Compound & Space group & Functional & Calculated band gap [eV] & measured \\
\hline
Ca2V2O7 & P-1 & HSE06 & 4.67 & band gap = 2.67 eV (powder, UV-visible absorption edge) \\